First-principles data

Q: What does vdW-DF-cx give for AlGaInP3 in No. 9 (remark: doubtful: it includes the strain energy of another functional's geometry)?
A: The ΔHf is -0.4 eV atom⁻¹.

Task: estimate the HSE06 hybrid DFT result for AuScS2 in No. 160.
Answer: calculated smallest valence-to-conduction band gap at the same k-point 2.396 eV and relative total energy (R-3m phase taken as zero) 145.4 meV/atom

Task: estimate the r²SCAN+rVV10 result for Co2Pd5Pt in I4/mmm.
Answer: volume per atom 14 Å^3/atom

Task: estimate the DFT-LDA result for h-BN.
Answer: volume per atom 9 Å^3/atom
Measurements on it find a volume of 9.04 Å³/atom (diffraction).

Q: What does r2SCAN meta-GGA give for ZrHfBa2O6 in No. 123 (remark: without LO-TO splitting)?
A: The maximum zone-center phonon frequency (no LO-TO splitting) is 782 1/cm.

Q: What does DFT (PBEsol) give for hexagonal BaBr2 (+3% [1-100] uniaxial strain, lateral dimensions fixed)?
A: The lowest q = 0 optical phonon frequency ν_opt (minus sign if imaginary) is 35.22 1/cm, the average ε∞ is 3.823 and the static refractive index n(0) averaged over directions is 1.955.
As measured, unstrained BaBr2 (Pnma) has a refractive index of 1.793 (at 589 nm).

Q: What does DFT-LDA give for BeAgVO4 in I-4?
A: The Hill shear modulus is 29.44 GPa, the polycrystalline Young's modulus (Hill) is 79.65 GPa, the elastic tensor component C11 is 140.8 GPa, the elastic tensor component C12 is 72.81 GPa and the elastic tensor component C13 is 69.98 GPa.

Task: estimate the DFT (PBEsol) result for Ca2LiNaSbP in No. 6.
Answer: K0 35 GPa

Q: What does r2SCAN meta-GGA give for RbMgBi in P4/nmm (remark: doubtful)?
A: The directionally averaged hole effective mass (harmonic mean) is 0.445 m0.

Task: estimate the PET-OMAD-S+D3(BJ) (machine-learned potential) result for Sn3S5Se in No. 157 (biaxially strained by +0.75% in the (0001) plane).
Answer: energy difference ΔE with respect to the unstrained lattice 1.002 meV/atom and avg. in-plane stress (+ = tension) 0.981 GPa

Q: What does DFT (PBEsol) give for Ba3SrPt2I2 in Pm?
A: The ΔHf is -1.2 eV atom⁻¹.

Q: What does PBEsol+DMFT give for AgCuTi4Zr2N2 in No. 139?
A: The largest paramagnetic-state d-shell local moment at long times is 0.273 μB, the maximum equal-time d-shell moment is 1.612 μB and the quasiparticle mass enhancement 1/Z is 1.291.

Task: estimate the DFT (PBEsol) result for AlGa5PN5 in No. 156.
Answer: density of electronic states g(E) within roughly 0.4 eV on either side of the Fermi level 0.066 states/eV per atom, Hill shear modulus 80.47 GPa, polycrystalline Young's modulus (Hill) 206.5 GPa, elastic tensor component C11 268.9 GPa, elastic tensor component C12 110.4 GPa and elastic tensor component C13 90.84 GPa

Task: estimate the r²SCAN+rVV10 result for Ag2PdNiO4 in No. 10 (biaxially strained by +1% in the (001) plane).
Answer: volume per atom 12 Å^3/atom

Q: What does AM05 give for GaAgC4P2N2 in No. 35?
A: The directionally averaged hole effective mass (harmonic mean) is 1.948 m0.

Q: What does vdW-DF-C09 give for MnCo2Al in Fm-3m?
A: The ΔHf is -0.4 eV atom⁻¹.
As measured, MnCo2Al (alloy, Pm-3m) has a formation enthalpy of -110.4 kJ/mol (298 K, high-temperature direct synthesis calorimetry).

Task: estimate the r²SCAN+rVV10 result for SrGe4O9 in C2 (on the lattice of CaGe4O9).
Answer: calculated energy band gap 4.2 eV

Task: estimate the DFT (PBEsol) result for NbSnO4 in P213 (remark: without LO-TO splitting).
Answer: maximum zone-center phonon frequency (no LO-TO splitting) 890 1/cm

Q: What does DD-PBE0 give for AlNaSbH in No. 186?
A: The calculated energy band gap is 2.4 eV.

Task: estimate the GAM result for W5Y in No. 10.
Answer: volume per atom 17 Å^3/atom

Q: What does rigid-ion Morse (force field) give for Sn2TiSr3O9 in No. 164?
A: The K0 is 159 GPa.

Task: estimate the LDA+U result for Heusler InAg2La.
Answer: density of electronic states g(E) within roughly 0.4 eV on either side of the Fermi level 0.453 states/eV per atom

Q: What does DFT (PBEsol) give for VNb2 in P-3m1?
A: The K0 is 182 GPa.

Task: estimate the DFT (PBEsol) result for W2GaAlY2O12 in No. 147.
Answer: conduction-band effective mass 1.04 m0

Q: What does BLYP give for Cu3Au-type Cu3Pt (+3% [110] uniaxial strain, lateral dimensions fixed) (remark: without LO-TO splitting)?
A: The maximum zone-center phonon frequency (no LO-TO splitting) is 192 1/cm.

Task: estimate the r²SCAN+D4 result for CaK2Cl4 in No. 12 (biaxially strained by +1% in the (010) plane).
Answer: calculated energy band gap 5.8 eV

Q: What does HSE06 hybrid DFT give for Al2Bi2BaO7 in No. 155 (biaxially strained by -1.5% in the (0001) plane)?
A: The calculated smallest valence-to-conduction band gap at the same k-point is 4.777 eV, the energy difference ΔE with respect to the unstrained lattice is 3.629 meV/atom and the avg. in-plane stress (+ = tension) is -2.201 GPa.

Task: estimate the DFT (PBEsol) result for Ti2TaZrN4 in I4/mmm.
Answer: calculated density 8.553 g/cm^3, mean nearest-neighbour distance 2.159 angstrom, cell parameter a 4.354 angstrom, length of lattice vector c 8.682 angstrom and mean bond length between the Zr site and its 6 nearest neighbours 2.186 angstrom

Q: What does HSE06 hybrid DFT give for BiCu4Pd in No. 216 (lattice parameters set to PdCu4Sb values) (remark: without LO-TO splitting)?
A: The maximum zone-center phonon frequency (no LO-TO splitting) is 311 1/cm.

Task: estimate the MS-PBEl result for AgScF4 in No. 123.
Answer: conduction-band effective mass 0.64 m0

Task: estimate the WC result for Pb3Ge3Si2 in Pmm2.
Answer: density of electronic states g(E) within roughly 0.2 eV on either side of the Fermi level 0.153 states/eV per atom

Q: What does optB88-vdW give for PNO2H6 in No. 12?
A: The density of electronic states g(E) within roughly 0.2 eV on either side of the Fermi level is 0.565 states/eV per atom.